Calculated properties

Crystal & Space group & System & Functional & Computed band gap [eV] & lab value \\
\hline
ZnCN₂ & No. 131 & - & r2SCAN meta-GGA & 2.47 & ZnCN2 (I-42d): band gap 4.32 eV (indirect gap) \\
HfNI & Pmmn & - & HSE06+D3 & 2.62 & - \\
Cs₂CeI₆ & No. 225 & - & HSE06 hybrid DFT & 1.79 & - \\
NaAs₄O₆Br & No. 191 & - & HSE06 hybrid DFT & 4.26 & - \\
ThNF & No. 129 & - & HSE06 hybrid DFT & 3.98 & ThNF (R-3m): band gap 3.0 eV (approximate experimental value) \\
NaIn2AlTe4 & I222 & start: r²SCAN & GW (G0W0@r²SCAN) & 2.10 & - \\
TlLaSe2 & P63/mmc & - & DD-r²SCANH with spin-orbit coupling & 2.53 & - \\
ScMoO4 & C2/m & - & HSE06 hybrid DFT & 1.82 & - \\
Ce3ThN4Te2 & P4mm & - & r2SCAN meta-GGA & 0.82 & - \\
KAsSe₂ & No. 2 & - & DD-r²SCANH with spin-orbit coupling & 2.27 & - \\
ScCr3Se4S2 & P-1 & - & HSE06 hybrid DFT & 0.76 & - \\
ScBO₃ & No. 15 & - & r2SCAN meta-GGA & 4.85 & - \\
Ca₃MgSi₂ & No. 31 & - & r²SCAN+rVV10 & 0.42 & - \\
CsMgH3 & R-3m & - & HSE06 hybrid DFT & 3.74 & - \\
NaCuS & No. 62 & - & r²SCAN+rVV10 & 0.87 & - \\
CaCu5-type SrCu₅ & - & - & r2SCAN meta-GGA & 0.00 & - \\